DFT results

In experiments on YZn (Pm-3m) at ambient pressure, the volume is 22.90 Å³/atom (diffraction). Calculations on B2 YZn (Pm-3m) (at 4 GPa) with PET-OMat-S (machine-learned potential) yield an average volume per atom of 21.5 Å³/atom. With PET-OMAD-S (machine-learned potential), we obtain for tetragonal Cd2YCP (P4mm) an arithmetic mean of the Voigt and Reuss shear moduli of 24.14 GPa, a Hill Young's modulus EH of 64.27 GPa, a stiffness matrix element C11 of 171.1 GPa, a stiffness matrix element C12 of 65.97 GPa, a stiffness matrix element C13 of 69.20 GPa and a stiffness matrix element C33 of 50.07 GPa. Calculations on tetragonal Tb2Hf2Co4Ge7 (I4/mmm) with PBE yield an average volume per atom of 16.1 Å³/atom. Calculations on trigonal MnZnSe2 (P3m1) with PET-OMat-S (machine-learned potential) yield an average volume per atom of 24.8 Å³/atom. With rSCAN, we obtain for cubic CsO4Cl (ε_biax = +3.6% in the (111) plane, all other strains zero) a computed minimum vertical band gap of 5.927 eV. Calculations on rhombohedral ordered Cs0.5Na0.5PbF3 (R3) with PBE yield a stiffness matrix element C13 of 25.24 GPa, a stiffness matrix element C33 of 37.80 GPa, a stiffness matrix element C44 of 15.13 GPa, a Voigt-Reuss-Hill Poisson ratio ν_VRH of 0.351, a polycrystalline longitudinal sound velocity of 2.933 km s⁻¹ and a transverse sound velocity vt of the polycrystalline aggregate of 1.407 km s⁻¹. Measurements on unstrained ZnTe (zinc blende, F-43m) find a hole mass of 0.6 m_e (single value). Calculations on ZnTe (+2.4% biaxial strain parallel to (001)) with r²SCAN yield a direction-averaged hole mass mh (harmonic mean) of 0.222 m_0, a total energy per atom referenced to zero strain of 6.667 meV per atom and a direction-averaged in-plane stress σip (positive for tension) of 1.538 GPa. With PBEsol, we obtain for rhombohedral Si3C (R3m) (under uniaxial strain of -1% in the [0001] direction) (remark: doubtful: the k-mesh, or the interpolation on it, may be too coarse; without LO-TO splitting) a top zone-centre optical mode of 716 cm-1.